With r²SCAN, we obtain for a 2D slab of SnBi₂Te₄ a calculated minimum vertical band gap of 1.039 eV.

With GW (G0W0 from PBE), we obtain for GaTaC₂ [No. 186] a calculated minimum vertical band gap of 1.483 eV.

With GGA-PBEsol, we obtain for YPb2TaO6 [P4/mmm] a calculated minimum vertical band gap of 1.631 eV.

With GFN1-xTB (tight binding), we obtain for ordered Si₀.₁₂₅Ge₀.₈₇₅ [No. 215] a calculated minimum vertical band gap of 0.197 eV.

Calculations on stannic oxide [No. 137] with GGA-PBEsol (remark: doubtful) yield a calculated minimum vertical band gap of 1.112 eV. In experiments on SnO2 (P42/mnm), the band gap is 3.5 eV (approximate).

Calculations on cubic SrF2 [Fm-3m] (-1.5% biaxial strain in the (001) plane) with GGA-PBEsol yield a calculated minimum vertical band gap of 6.986 eV.

Calculations on GeSiO4 [I41md] with WC yield a calculated minimum vertical band gap of 2.816 eV.

Calculations on YInAlGaO₆ [No. 146] (+1% biaxial strain parallel to (0001)) with RPBE yield a calculated minimum vertical band gap of 2.850 eV.

With HSE06@PBE, we obtain for PbSnSSe [No. 38] (uniaxial strain ε = -1% along [100]) a calculated minimum vertical band gap of 1.099 eV.

Calculations on C [Fd-3m] (+1.5% biaxial strain in the (111) plane, other dimensions held) with HSE yield a calculated minimum vertical band gap of 6.732 eV. Measurements on unstrained C (diamond, Fd-3m) find a smallest direct gap of 7.5 eV (approximate).

With HSE06@PBE, we obtain for cubic BZO [No. 221] a calculated minimum vertical band gap of 5.296 eV. When it is measured, the smallest direct gap is 4.86 eV (cubic perovskite, UV-visible transmittance).

With GGA-PBEsol, we obtain for stephanite (Ag₅SbS₄) ((010)-plane biaxial strain: +2%, cell clamped out of plane) a calculated minimum vertical band gap of 0.465 eV. In the lab, unstrained Ag5SbS4 (stephanite, Cmc21) shows a band gap of 1.6 eV.

Calculations on NbVO₅ [No. 8] (-0.8% biaxial strain parallel to (001)) with HSEsol yield a calculated minimum vertical band gap of 3.490 eV.

Calculations on B6N5P [R32] with PBE0@PBE yield a calculated minimum vertical band gap of 3.453 eV.

With HSE06@PBE, we obtain for ordered Cd₀.₅Hg₀.₅S [No. 115] (under +2.25% shear between [110] and [001]) a calculated minimum vertical band gap of 1.153 eV.

With GLLB-SC, we obtain for ZrGeSi₂O₈ [No. 143] (at 4 GPa) a calculated minimum vertical band gap of 8.546 eV.

Calculations on ZrSiC₂ [No. 186] (+3% biaxial strain parallel to (0001)) with GW (G0W0 from PBEsol) yield a calculated minimum vertical band gap of 1.347 eV.

Calculations on rock-salt lead(II) telluride with GW (G0W0 from PBEsol) yield a calculated minimum vertical band gap of 0.940 eV. Measurements on PbTe (Fm-3m) find a smallest direct gap of 0.32 eV (rocksalt, 300 K).

Calculations on Ga₂AlSbAs₂ [No. 119] with HSE06@PBE yield a calculated minimum vertical band gap of 0.752 eV.

Calculations on Sc₂InGaS₆ [No. 8] (-1% biaxial strain parallel to (001)) with GGA-PBE yield a calculated minimum vertical band gap of 1.731 eV.

With DFT-LDA, we obtain for ordered WS₁.₂₅Se₀.₇₅ [No. 6] (Pm ordering, 25% unlike pairs) a calculated minimum vertical band gap of 1.231 eV.

With GW (G0W0 from LDA), we obtain for Na₃ClI₂ [No. 164] (-1.5% biaxial strain parallel to (0001)) a calculated minimum vertical band gap of 5.139 eV.

Calculations on yttrium scandate [No. 156] with PBE0 yield a calculated minimum vertical band gap of 6.550 eV.

With HSE, we obtain for TiGe₂O₆ [No. 21] (at 7.5 GPa) a calculated minimum vertical band gap of 6.153 eV.

With GLLB-SC, we obtain for Mg₃SeTe₂ [No. 44] a calculated minimum vertical band gap of 4.211 eV.

With optB86b-vdW, we obtain for TiSn₂S₃Se₃ [No. 156] (+2.4% biaxial strain parallel to (0001)) a calculated minimum vertical band gap of 0.296 eV.

With r²SCAN0, we obtain for Cs6AuCuO2 [P-6m2] a calculated minimum vertical band gap of 3.361 eV.

Calculations on a 2D slab of GST124 with DFT-LDA yield a calculated minimum vertical band gap of 0.804 eV.

With HSE06@PBE, we obtain for Zn₂GaAl₃O₈ [No. 166] a calculated minimum vertical band gap of 5.479 eV.

Calculations on SnSSe [No. 164] ((0001)-plane biaxial strain: +1.5%, cell clamped out of plane) with GW (G0W0 from PBE) yield a calculated minimum vertical band gap of 1.570 eV.

Calculations on LiNiO₆Br [No. 149] with GW (G0W0 from PBE) yield a calculated minimum vertical band gap of 2.250 eV.

Calculations on InAlO3 [R3c] (+1% biaxial strain in the (10-10) plane, other dimensions held) with GW (G0W0 from PBEsol) yield a calculated minimum vertical band gap of 3.724 eV.